Computed values

monoclinic manganese(II) tungstate (MnWO4) (P2/c, no. 13) / PBEsol (remark: of the electrons alone, at long wavelengths) / refractive index: 3.12 / birefringence: 0.514; vs observed: refractive index 2.22 (huebnerite, at 589 nm), size of the birefringence 0.13 (hübnerite, single crystal, at 589 nm)
monoclinic neodymium dititanate (P21, no. 4) / revPBE (remark: of the electrons alone, at long wavelengths) / refractive index: 2.31 / birefringence: 0.134
wurtzite gallium(III) nitride / revPBE (remark: of the electrons alone, at long wavelengths) / refractive index: 2.47 / birefringence: 0.0384; vs observed: refractive index 2.35 (wurtzite, at 1000 nm)
orthorhombic Y-211 (BaY2CuO5) (Pnma, no. 62) / PBEsol (remark: of the electrons alone, at long wavelengths) / refractive index: 2.62 / birefringence: 0.580
monoclinic BaNd2Ti3O10 (P21/m, no. 11) / PBE0 (remark: it relaxed far from the starting structure; of the electrons alone, at long wavelengths) / refractive index: 2.11 / birefringence: 0.0563
monoclinic BaSm2Ti4O12 (Pm, no. 6) / revPBE+D3 (remark: of the electrons alone, at long wavelengths) / refractive index: 2.45 / birefringence: 0.0793
alpha-BiBO, r2SCAN-optimized structure / HSE06 (remark: on the structure from r²SCAN, of the electrons alone, at long wavelengths) / refractive index: 1.79 / birefringence: 0.162; vs observed: refractive index 1.7806 (at 589 nm, least principal value)
rock-salt sodium bromide / r²SCAN+rVV10 (remark: of the electrons alone, at long wavelengths) / refractive index: 1.66 / birefringence: 0.000; vs observed: refractive index 1.6412 (B1, at 589 nm)
tetragonal bismuth oxyselenide (Bi2O2Se) (I4/mmm, no. 139), lattice parameters and atomic positions from r2SCAN+rVV10 / r2SCAN (remark: of the electrons alone, at long wavelengths) / refractive index: 3.31 / birefringence: 0.419
rock-salt rubidium bromide, lattice parameters and atomic positions from r2SCAN+rVV10 / r2SCAN (remark: of the electrons alone, at long wavelengths) / refractive index: 1.56 / birefringence: 0.000; vs observed: refractive index 1.553 (powder, at 589 nm, grain immersion in white light)
rock-salt barium monoxide, at the r2SCAN+D4 geometry / r2SCAN (remark: of the electrons alone, at long wavelengths) / refractive index: 1.97 / birefringence: 0.000; vs observed: refractive index 1.98 (at 589 nm, made by fusion)
tetragonal zirconium orthosilicate (ZrSiO4) (I41/amd, no. 141), r2SCAN-optimized structure / r²SCAN with independent particles and HSE06's gap, at long wavelengths / refractive index: 1.89 / birefringence: 0.0576; vs observed: refractive index 1.93 (zircon, at 589 nm, single value listed), size of the birefringence 0.059 (zircon, at 589 nm, high type)